DFT results

Crystal	Space group	Case	expt.	Functional	Remark	Result
FeSbO<sub>4</sub> (iron antimonate)	No. 65	-	-	LDA+U	-	computed widest gap in the density of states around E<sub>F</sub> 1.388 eV; computed ε(lowest unoccupied) − ε(highest occupied) 1.388 eV
Sb2Se3	Pnma	sheet, 2 layers	bulk Sb2Se3 (Pnma): band gap 1.2 eV (300 K)	HSE06@PBE	-	computed energy band gap 1.21 eV
4H-SnS2	P63mc	sheet, 5 layers	-	revPBE+D3(BJ)	-	cleavage energy E<sub>cl</sub> 0.60 J/m^2
SnTiCu	No. 186	-	-	PET-OMat-S (machine-learned potential)	-	enthalpy of formation -0.22 eV/atom
Sn<sub>2</sub>Si<sub>3</sub>CGe<sub>4</sub>	No. 44	In<sub>Si</sub> center (site 3 of 3), 1 of 9 replaced	-	PBE	-	lattice constant a 3.878 angstrom; unit-cell parameter b 4.018 angstrom; unit-cell edge length c 28.78 angstrom; avg. dopant–NN distance (4 neighbors) 2.585 angstrom; relative change in volume per atom 1.918 %
Cd12S10TeSe	P1	-	-	MS2	doubtful: it includes the strain energy of another functional's geometry	mixing enthalpy with respect to Cm Cd<sub>6</sub>S<sub>5</sub>Se and Cm Cd<sub>6</sub>S<sub>5</sub>Te 0.016 meV per atom
NbScC<sub>2</sub>	No. 166	-	-	SevenNet-l3i5 (machine-learned potential)	-	bulk modulus 206 GPa
AuAgS	No. 63	(100) surface, d<sub>slab</sub> = 6.7 Å	-	PET-OMat-S+D3(BJ) (machine-learned potential)	-	E<sub>surf</sub> 0.67 J/m^2
HfZr2N3	Immm	-	-	PBEsol	-	enthalpy of formation -1.98 eV/atom
Au (gold)	-	-	plasma energy 9.03 eV (by Drude fit to optical constants)	RPBE	-	density of states N(E) averaged over approximately E<sub>F</sub> ± 0.4 eV 0.283 states/eV per atom; intraband plasma frequency ω<sub>p</sub> (isotropic average) 9.192 eV; direction-averaged ρλ 8.385 10⁻¹⁶ Ω m²
SnPbSb<sub>2</sub>	No. 160	-	-	LDA	-	density of states N(E) averaged over approximately E<sub>F</sub> ± 0.2 eV 0.530 states/eV per atom
beta-gallium(III) selenide	No. 9	(010) surface, d<sub>slab</sub> = 6.0 Å	-	r2SCAN+D3(BJ)	-	electron affinity (EA) 4.11 eV
beta-Si3N4	P63/m	(0001) surface, 7.3 Å film	Si3N4 (amorphous): electron affinity 2 eV	PBE	-	electron affinity (EA) 3.91 eV
Fe3CoNi4B4	Amm2	-	-	vdW-DF-cx	-	magnetization M 0.57 μB per atom
TaNbWC3	I4mm	(110) surface, 6.6 Å film	-	PET-MAD-S 1.6 (machine-learned potential)	-	E<sub>surf</sub> 1.23 J/m^2
WMoN2	P3m1	-	-	PBEsol	-	V/N 11.5 A^3/atom
W<sub>2</sub>NbCN<sub>2</sub>	No. 156	-	-	LDA	-	density of states N(E) averaged over approximately E<sub>F</sub> ± 0.4 eV 0.291 states/eV per atom
MnS<sub>2</sub> (manganese disulfide)	No. 205	(001) surface, d<sub>slab</sub> = 10.9 Å	-	r²SCAN	doubtful: it includes the strain energy of another functional's geometry	E<sub>surf</sub> 0.60 J/m^2
SnHfSi<sub>2</sub>O<sub>8</sub>	No. 119	Al<sub>Si</sub> center (site 1 of 2), 1 of 6 replaced	-	PBEsol	doubtful	M<sub>tot</sub> per cell 0.488 μ_B; maximum local spin moment 0.039 μ_B
ZnSnO3	C2/m	-	-	PBE	-	bulk modulus 74 GPa
HfTa2C3	P2/m	neutral C vacancy (site 3 of 4), 24-atom cell, from the pure elements	-	PBEsol	-	E<sub>f</sub> 1.08 eV
YMg<sub>2</sub> Laves phase	-	-	-	rSCAN	-	density of states N(E) averaged over approximately E<sub>F</sub> ± 0.4 eV 0.959 states/eV per atom
Cd2SSe	R-3m	-	-	PBE	doubtful	density of states N(E) averaged over approximately E<sub>F</sub> ± 0.4 eV 0.128 states/eV per atom
GaTe (gallium telluride)	No. 160	-	GaTe (monoclinic, C2/m): band gap 1.8 eV (direct)	HSE06@PBE	-	computed energy band gap 0.48 eV
Li<sub>2</sub>HfO<sub>3</sub> (lithium hafnate)	No. 12	-	Li2HfO3 (monoclinic, C2/c): formation enthalpy -1774 kJ/mol, or -3.0644 eV/atom (298 K)	r²SCAN	doubtful: it includes the strain energy of another functional's geometry	enthalpy of formation -3.10 eV/atom
ordered InSe<sub>0.5</sub>S<sub>0.5</sub>	No. 186	-	-	PBE+D3(BJ)	-	directional harmonic mean hole mass ⟨1/m<sub>h</sub>*⟩⁻¹ 0.201 m₀
TlSr	No. 123	K<sub>Sr</sub> center, doped at 1 in 16, biaxially strained by +2.4% in the (001) plane	-	MACE-MPA-0 (machine-learned potential)	-	substitutional energy 0.93 eV
Sn<sub>2</sub>AuPd	-	(10-10)-cut slab, t ≈ 15 Å, outermost Sn atoms replaced with In	-	r²SCAN	doubtful	density of states N(E) averaged over approximately E<sub>F</sub> ± 0.2 eV 0.356 states/eV per atom
ZnMgLi<sub>4</sub>SiGeO<sub>8</sub>	No. 6	-	-	SevenNet-0 (machine-learned potential)	-	Hill shear modulus 41.36 GPa; polycrystalline Young's modulus (Hill) 106.4 GPa; maximum zone-centre vibrational frequency of the computational cell 861.6 1/cm; mixing enthalpy with respect to Pm Li<sub>4</sub>Mg<sub>2</sub>SiGeO<sub>8</sub> and Pm Li<sub>4</sub>Zn<sub>2</sub>SiGeO<sub>8</sub> 0.079 meV per atom
ZnCdSeTe	No. 156	-	-	PET-OMAD-S+D3(BJ) (machine-learned potential)	-	V/N 27.1 A^3/atom
hexagonal iron(II) telluride	-	(10-10) surface, d<sub>slab</sub> = 3.6 Å	-	PBE	-	average nearest-neighbor distance 2.617 angstrom; separation of the film's two opposite outermost atomic planes 2.422 angstrom; shortest nearest-neighbor distance 2.531 angstrom
L12 Ag<sub>3</sub>Mg	-	(111) surface, d<sub>slab</sub> = 4.7 Å	-	PET-OMAD-S (machine-learned potential)	-	E<sub>surf</sub> 0.93 J/m^2